Calculated properties

CrCl2 (Pnn2, no. 34) by SevenNet-l3i5 (machine-learned potential) (remark: doubtful: it relaxed to a cell whose proportions differ from the given one's by over 8%) => volume 24.5 Å³/atom [expt.: CrCl2 (Pnnm): volume 22.88 Å³/atom (diffraction)]
K2Hg3Ge2S8 (C2) by PET-OMat-S (machine-learned potential) => formation energy -0.54 eV/atom
Hg2Be3S4Se (R3m, no. 160) by r2SCAN (remark: doubtful: it includes the strain energy of another functional's geometry) => formation energy -0.62 eV/atom
hexagonal-diamond Ge (P63/mmc), +3.6% shear strain between [11-20] and [0001] by PET-MAD-S 1.6 (machine-learned potential) => energy relative to the unstrained cell 3.008 meV/atom, shear stress 1.169 GPa